According to GGA-PBEsol, cubic MgZnSc4Se8 (space group F-43m, No. 216) (-3% biaxial strain in the (001) plane, other dimensions held) (remark: doubtful: the gap is so narrow that the bands may be inverted) has a CBM effective mass of 0.25 m_e.

At the GGA-PBE level, ZnAg2Ge (space group Fm-3m) (remark: without LO-TO splitting) shows a highest optical phonon frequency at Γ of 113 cm-1.

According to rev-vdW-DF2, tetragonal CdGe3Cu2O6 (space group P4mm, No. 99) has a ρ of 5.598 g/cc, a mean NN distance of 2.037 Å, a length of lattice vector a of 3.791 Å, a lattice parameter c of 11.42 Å and an average nearest-neighbor distance at the 4-coordinate Ge site of 2.150 Å.

At the GGA-PBE level, orthorhombic Mg14SiBi (space group Amm2, No. 38) (-0.75% biaxial strain in the (001) plane) shows a length of lattice vector a of 10.14 Å, a unit-cell parameter b of 6.439 Å, a lattice parameter c of 11.04 Å, a ρ of 2.658 g/cc, a mean NN distance of 3.091 Å and a minimum first-shell distance around Mg of 3.010 Å.

At the rev-vdW-DF2 level, monoclinic WSSe (space group P2/m, No. 10) shows a ρ of 8.474 g/cc, a mean NN distance of 2.474 Å, a length of lattice vector a of 5.598 Å, a unit-cell parameter b of 3.235 Å, a lattice parameter c of 6.387 Å and a conventional-cell β of 92.21 degrees.

According to PBE+D3(BJ), hexagonal V3SeI7 (space group P63mc, No. 186) (at 2 GPa) has an average volume per atom of 26 Å³ per atom.

According to GGA-PBE, cubic GdN (space group Fm-3m, No. 225) has an electronic DOS in a window of about ±0.2 eV centered on the Fermi energy of 0.053 states/eV per atom, a spin polarization near the Fermi level of 82.24 % and a maximum site-projected spin moment of 6.942 Bohr magnetons. When GdN (Fm-3m) is measured, the ordered moment is 7 μB (film, 79.4 nm, for Gd, SQUID saturation magnetisation).

According to PBE+U, monoclinic Ni6SnO8 (space group Cc, No. 9) has a magnetization M of 0.0 μB per atom.

According to PBE+U, orthorhombic GdIrGe (space group Pnma, No. 62) has a maximum site-projected spin moment of 6.910 Bohr magnetons.

At the GGA-PBE level, monoclinic ordered Ga0.5Al0.5N (space group Cm, No. 8) shows a minimum first-shell distance around N of 1.905 Å and a maximum distance from N to its first-shell neighbors of 1.983 Å.

At the HSE06@PBE level, LaYAl2O6 (space group R32) (+2% uniaxial strain along [0001]) shows a calculated minimum direct energy gap of 6.529 eV.

According to GGA-PBEsol, a nanosheet of TiNBr has a VBM depth below vacuum of 6.3 eV.

At the GGA-PBEsol level, Ti3Ir3GeSi2 (space group P-6) (+2% biaxial strain in the (0001) plane) shows an electronic DOS in a window of about ±0.2 eV centered on the Fermi energy of 0.874 states/eV per atom, an E_strain of 13.89 meV/atom and an average in-plane stress (σ_xx + σ_yy)/2 (tensile > 0) of 7.495 GPa.

According to GGA-PBE, In5B2Sb7 (space group R3m) has an average volume per atom of 31 Å³ per atom.

According to revPBE, trigonal Ga6P5As (space group P3m1, No. 156) (+1% biaxial strain in the (0001) plane) has a calculated minimum direct energy gap of 0.810 eV.

According to WC, rhombohedral Mo2CoNiSi2 (space group R-3m, No. 166) has a magnetization M of 0.3 μB per atom.

According to PET-OMat-S (machine-learned potential), Au2AgSb (space group P-6m2) (remark: without LO-TO splitting) has a highest optical phonon frequency at Γ of 151 cm-1.

According to GGA-PBEsol, orthorhombic WRe (space group Cmmm, No. 65) (-2% biaxial strain in the (100) plane) has a length of lattice vector a of 3.191 Å, a unit-cell parameter b of 4.347 Å, a lattice parameter c of 4.307 Å, a ρ of 20.57 g/cc, a mean NN distance of 2.680 Å and a minimum first-shell distance around W of 2.680 Å.

At the GGA-PBE level, hexagonal NiSe (space group P63/mmc) (+1% biaxial strain in the (0001) plane) shows an electronic DOS in a window of about ±0.2 eV centered on the Fermi energy of 0.739 states/eV per atom, an E_strain of 1.776 meV/atom and an average in-plane stress (σ_xx + σ_yy)/2 (tensile > 0) of 1.838 GPa.

According to GGA-PBEsol, rhombohedral In2Al5P7 (space group R3m, No. 160) has a ρ of 3.165 g/cc, a mean NN distance of 2.385 Å, a length of lattice vector a of 3.948 Å, a lattice parameter c of 67.78 Å and an average nearest-neighbor distance at the 4-coordinate Al site of 2.390 Å.

At the PBE+D3(BJ) level, WZ InP shows a C33 of 127.6 GPa, a C44 of 25.50 GPa, a ν_H of 0.293, a H_V (empirical estimate) of 4.668 GPa, a polycrystalline longitudinal elastic wave velocity v_l of 4.748 km/s and a shear sound speed (polycrystalline) of 2.569 km/s. In the lab, InP (F-43m) shows a Poisson's ratio of 0.36 and a nanoindentation hardness of 5.1 GPa. In the lab, InP (zincblende, F-43m) shows a longitudinal speed of sound of 5.13 km/s (300 K) and a transverse speed of sound of 3.103 km/s (300 K, one of two shear modes).

At the SCAN level, tetragonal Pb2HfTiO6 (space group P4mm, No. 99) shows a CBM effective mass of 0.87 m_e.

At the GGA-PBEsol level, monoclinic ordered In0.75Ga0.25N (space group Pm, No. 6) shows a minimum distance from Ga to any other atom of 1.946 Å.

At the GGA-PBEsol level, rhombohedral PtFe (space group R-3m, No. 166) (-3% biaxial strain in the (0001) plane, other dimensions held) (remark: not the ground state) shows a mean NN distance of 2.515 Å, a minimum first-shell distance around Pt of 2.590 Å and a maximum distance from Pt to its first-shell neighbors of 2.860 Å.